Computed values

formula; symmetry; system; theory; remark; result; lab value
ordered Cd₀.₇₅Zn₀.₂₅S; #160; -; r2SCAN+SOC; -; computed bandgap energy 1.6 eV; -
TiNb₂Fe₂Pd; #107; -; hybrid DFT (HSE06); -; density of states within about 0.4 eV of the Fermi energy 0.489 states/eV per atom; -
h-BN-type ZnO; P63/mmc; -; hybrid DFT (HSE06); -; computed bandgap energy 2.6 eV; ZnO (P63mc): band gap 3.4 eV (298 K)
CuZnSb; #63; -; rVV10; doubtful; density of states within about 0.2 eV of the Fermi energy 0.309 states/eV per atom; -
Sb₂Te₂O₇; #12; -; hybrid DFT (HSE06); -; "density 5.239 g/cc; average nearest-neighbor distance ⟨d_NN⟩ 1.934 Å; a-axis length 8.176 Å; b 7.961 Å; cell length c 6.073 Å; β (conventional cell) 101.7 degrees"; -
Al₄As₃Bi; #215; in the unit cell of Ga₄As₃Bi; DFT-PBEsol; without LO-TO splitting; highest Γ-point phonon frequency 375 cm⁻¹; -
Mo₅Ru₃; #123; -; r2SCAN+SOC; doubtful: it includes the strain energy of another functional's geometry; ΔE_f 0.2 eV/atom; -
MoN (molybdenum mononitride); #62; -; rev-vdW-DF2; -; density of states within about 0.4 eV of the Fermi energy 0.425 states/eV per atom; -
MoCo₂; #63; 5 GPa; DFT (r2SCAN); -; "maximum distance from Mo to its first-shell neighbors 2.581 Å; volume strain ε_V -1.699 %"; -
TiNb₅; #12; -; PET-MAD-S 1.6 (machine-learned potential); -; average volume per atom 18 Å^3/atom; -
Pd₂Cu₂InSn; #107; -0.8% (110) biaxial strain; DFT-PBEsol; without LO-TO splitting; highest Γ-point phonon frequency 217 cm⁻¹; -
Ru₂CuAl; #225; -; OFR2; -; average volume per atom 13 Å^3/atom; -
In₃AlN₃P; #8; -; hybrid DFT (HSE06); -; computed bandgap energy 1.0 eV; -
BaRu₂AsP; #107; -; DFT-PBEsol; -; "frequency of the lowest Γ-point optical mode (negative values denote imaginary frequencies) 82.05 cm⁻¹; phonon-limited in-plane resistivity ρ_ab at 300 K 22.30 micro-ohm cm; c-axis electron-phonon resistivity at 300 K 28.76 micro-ohm cm; electron-phonon coupling parameter 0.218; electron mean free path (EMFP) at 300 K 10.59 nm"; -
2H-tungsten diselenide; -; +6.75% shear deformation between [11̄00] and [112̄0]; rev-vdW-DF2; without LO-TO splitting; highest Γ-point phonon frequency 299 cm⁻¹; unstrained WSe2 (P63/mmc): highest zone-centre phonon 310 cm⁻¹ (resonant Raman scattering)
CaMg₂P₂O₈; #148; -; DFT (LDA); -; computed minimum vertical band gap 5.420 eV; -
CrRh₄CuGa₂; #123; 7.5 GPa; hybrid DFT (HSE06); -; computed bandgap energy 0.0 eV; -
YZnGa; P63mc; at 4 GPa; hybrid DFT (HSE06); without LO-TO splitting; highest Γ-point phonon frequency 228 cm⁻¹; -
Y₂ScPt₆Pd₃; #12; +1.5% (010) biaxial strain; HISS; -; "density of states within about 0.4 eV of the Fermi energy 0.381 states/eV per atom; strain energy per atom 7.639 meV per atom; mean biaxial stress (tension positive) 4.830 GPa"; -
FeSi₂ (iron disilicide); #123; -; hybrid DFT (HSE06); -; density of states within about 0.4 eV of the Fermi energy 0.265 states/eV per atom; -
HfZrN₂O; #107; -; PET-OMAD-S (machine-learned potential); -; average volume per atom 17 Å^3/atom; -
Ru₅Cu₃; #187; -; PET-OMAD-S (machine-learned potential); without LO-TO splitting; highest Γ-point phonon frequency 269 cm⁻¹; -
ordered KTe₀.₅S₁.₅; #9; -; DFT (r2SCAN); -; "orientationally averaged effective hole mass (harmonic average) 3.970 m_e; modulus of rigidity (Hill average) 8.69 GPa; Young's modulus (Voigt–Reuss–Hill average) 21.94 GPa; ν (Hill average) 0.262; speed of sound (longitudinal, polycrystalline) 3.190 km/s"; -
As4Se3; R-3m; -0.75% uniaxial strain along [1-100]; BEEF-vdW; -; "strain energy per atom 0.312 meV per atom; σ (uniaxial, tension positive) -0.551 GPa"; -